Computed values

AgCN (R3m, no. 160) (+1% biaxial strain in (11-20), no Poisson relaxation) was studied in r2SCAN+D3(BJ) (remark: doubtful: it relaxed to a cell whose proportions differ from the given one's by over 8%), where its theoretical lowest direct bandgap equals 3.721 eV.
Within evGW0@r2SCAN, SiGe5O12 (Cm, no. 8) (external pressure of 6 GPa) is found to have a theoretical lowest direct bandgap of 7.192 eV.
Within r²SCAN, C6H17BiN2O5 (P-1, no. 2) is found to have a theoretical lowest direct bandgap of 1.686 eV.
Pt2HfS2Se4 (P3m1, no. 156) (-0.8% equibiaxial strain in (0001)) was studied in OFR2, where its theoretical lowest direct bandgap equals 1.064 eV.
AuLiF2 (R-3m, no. 166) was studied in mBEEF, where its theoretical lowest direct bandgap equals 2.773 eV.
Cd3Zn3S2Te4 (Pm) was studied in r2SCAN+D4, where its theoretical lowest direct bandgap equals 0.640 eV.
SnBa2Te3 (C2/c, no. 15) (external pressure of 1.5 GPa) was studied in TASK, where its theoretical lowest direct bandgap equals 2.450 eV.
Within HSE06, RuZrN2 (C2/m) is found to have a theoretical lowest direct bandgap of 1.684 eV.
Within LDA, TiZr2S3Se3 (R3, no. 146) (ε_[11-20] = +1%, uniaxial) (remark: doubtful: the gap is so narrow that the bands may be crossed or inverted) is found to have a theoretical lowest direct bandgap of 0.559 eV.
Within SCAN+rVV10, PbCd2ZnSe4 (Cm) (+0.8% biaxial strain in the (010) plane) is found to have a theoretical lowest direct bandgap of 1.299 eV.
luzonite Cu3AsS4 (external pressure of 3 GPa) was studied in HSE06, where its theoretical lowest direct bandgap equals 1.052 eV. Experimentally, Cu3AsS4 (I-42m) at ambient pressure has a band gap of 1.2 eV.
GaAlK2S4 (C2, no. 5) (at the lattice parameters of Rb2AlGaS4) was studied in DD-r2SCANH, where its theoretical lowest direct bandgap equals 5.406 eV.
PtZrS4 (P2/m, no. 10) (ε_[001] = +0.5%, uniaxial) was studied in TPSSh, where its theoretical lowest direct bandgap equals 1.643 eV.
Within HSEsol, CSe2 (P42/mnm, no. 136) (+2.25% [110]/[001] shear strain) is found to have a theoretical lowest direct bandgap of 3.208 eV.
Within r²SCAN, β-Li3PO4 (Pmn21) is found to have a theoretical lowest direct bandgap of 6.853 eV. In experiments on Li3PO4 (Pnma), the optical gap is 8.37 eV (single crystal, 78 K, optical absorption edge at K = 100 cm-1).
Within HSE06, SiBi4Te7 (P-3m1) (-1.5% biaxial strain in the (0001) plane) is found to have a theoretical lowest direct bandgap of 1.022 eV.
FrAg3S2 (P-3m1) was studied in HSE06, where its theoretical lowest direct bandgap equals 3.303 eV and its direction-averaged hole mass mh (harmonic mean) equals 0.702 m_e.
Within LDA, CTe2 (Pbcn) is found to have a theoretical lowest direct bandgap of 1.103 eV.
Within GGA-PBEsol, Al5YB2N8 (P3m1, no. 156) is found to have a theoretical lowest direct bandgap of 2.018 eV.
Within rev-vdW-DF2, Pt2TiSe6 (C2/m, no. 12) (remark: doubtful: the gap is so narrow that the bands may be crossed or inverted) is found to have a theoretical lowest direct bandgap of 0.243 eV.
Within HSE06, KFr3Br4 (Cmmm, no. 65) is found to have a theoretical lowest direct bandgap of 4.971 eV.
GaInCu2Se4 (I-4, no. 82) was studied in DD-RSH-CAM, where its theoretical lowest direct bandgap equals 2.710 eV.
Within DD-RSH-CAM, LiNbO3-type TiMgO3 (R3c, no. 161) (+1% equibiaxial strain in (0001)) is found to have a theoretical lowest direct bandgap of 6.824 eV. As measured, unstrained TiMgO3 (geikielite, R-3) has a band gap of 3.7 eV.
Within mBEEF, Pb3Mg2Se5 (R-3m) (-1% biaxial strain in the (11-20) plane) is found to have a theoretical lowest direct bandgap of 1.021 eV.
C6H8FNSe2 (P41, no. 76) was studied in r2SCAN+D3(BJ) (remark: doubtful: the cell isn't fully relaxed), where its theoretical lowest direct bandgap equals 3.019 eV.
Within HSE06, GaInCu2Te4 (I-42m, no. 121) is found to have a theoretical lowest direct bandgap of 0.803 eV. In experiments on GaInCu2Te4 (alloy, I-42d), the band gap is 1.27 eV (film, optical absorption).
CuAl2S3I (Cm) (+4.5% uniaxial strain along [100], other dimensions held) was studied in HSE03, where its theoretical lowest direct bandgap equals 2.522 eV.
Within HSE06, TiSrSb2O8 (C2/c, no. 15) is found to have a theoretical lowest direct bandgap of 3.892 eV.
Be2Si2PAs3 (C2, no. 5) was studied in r²SCAN, where its theoretical lowest direct bandgap equals 1.337 eV.
PbAg2SiSe2Te2 (C2, no. 5) was studied in HSEsol, where its theoretical lowest direct bandgap equals 1.554 eV.
ilmenite-type SnMgO3 (R-3, no. 148) was studied in HSE06@PBE, where its theoretical lowest direct bandgap equals 4.658 eV.
AlAsSSe3 (P1, no. 1) was studied in HISS+SOC, where its theoretical lowest direct bandgap equals 2.640 eV.